DFT results

crystal  space group  system  measured  theory  remark  calculated energy band gap [eV]
cubic VFeSb  -  -  -  LDA  -  0.29
YSc2InN4  I4/mmm, no. 139  (100) slab, 9.3 Å film  -  HSEsol  doubtful: the k-points may have missed a band edge, or a crossing of bands  2.08
ReSTe  F-43m, no. 216  (001) slab, 5.0 Å film  -  LDA  -  0.00
GeSc2SeTe3  Imm2  (010) surface, 5.8 Å film  -  HSE06  -  1.15
MgPbO2  P4/nmm, no. 129  -  -  HSE06+D3(BJ)  -  2.77
1T-PtSe2  P-3m1, no. 164  two-dimensional crystal, 2 layers  PtSe2 (1T monolayer, P-3m1): band gap = 1.9 eV (monolayer, film, 8.5 K, scanning tunneling spectroscopy)  LDA  -  0.15
ordered InTe0.5Se0.5  -  two-dimensional crystal  -  LDA  -  1.21
InGaSSe  R3m  sheet, 2 layers  -  PBE+D3(BJ)  -  1.26
YAgTe2  P-421m, no. 113  -  -  r2SCAN+rVV10  -  1.20
In3Al2P3As2  Cm  -  -  PBE  -  1.01
SiSn  P-6m2  -  -  r2SCAN+rVV10  -  0.27
ordered Al0.75Ga0.25P  Pm, no. 6  -  -  PBE0@PBE  -  3.05
LiBeAs  P4/nmm, no. 129  -  -  HSE06@PBE  -  1.67
zinc-blende AlAs  F-43m, no. 216  (110) slab, 4.1 Å film  bulk AlAs (F-43m): band gap = 2.16 eV (298 K)  r2SCAN+rVV10  -  2.24
rutile SnO2  P42/mnm  (001) surface, 4.8 Å film  SnO2 (P42/mnm): band gap = 3.6 eV (n-type)  PW91  -  0.55
Ta3Nb4VN8  Cm  -  -  PBEsol  -  0.00